DFT results

PBE predicts that Ti3HfSi3Ge in Pm, No. 6 (uniaxial strain ε = -1% along [001]) has a maximum distance from Si to its first-shell neighbors of 2.860 angstrom and a mean strain normal to the load axis of 0.287 %.

GFN1-xTB (tight binding) predicts that Si3C in P-4m2, No. 115 (remark: without LO-TO splitting) has a highest Γ-point phonon frequency of 525 cm^-1.

MACE-MPA-0 (machine-learned potential) gives In3Cu4ScO8 in C2/m, No. 12 (-0.8% (001) biaxial strain) an average volume per atom of 14 Å^3/atom.

GFN1-xTB (tight binding) predicts that hexagonal gallium(III) phosphide has an average volume per atom of 23 Å^3/atom. Experimentally, GaP (F-43m) has a volume of 20.24 Å³/atom (diffraction).

PBEsol predicts that SnCuAg2 in Pm, No. 6 (-1.2% (001) biaxial strain) (remark: doubtful) has an E(ε) − E(0) of 1.418 meV/atom.

PBEsol predicts that Zn2SSe in P-4m2, No. 115 (+3% (100) biaxial strain) has an E(ε) − E(0) of 14.59 meV/atom and a direction-averaged in-plane stress σ_ip (positive for tension) of 3.800 GPa.

PBE predicts that Al5CuW2 in P4/mmm, No. 123 has an average volume per atom of 15 Å^3/atom.

MS2 gives Te (tellurium) in Pm-3m, No. 221 (-0.75% (110) biaxial strain) a N(E) within ~0.2 eV of E_F of 0.547 states/eV per atom, an E(ε) − E(0) of 1.049 meV/atom and a direction-averaged in-plane stress σ_ip (positive for tension) of -0.530 GPa.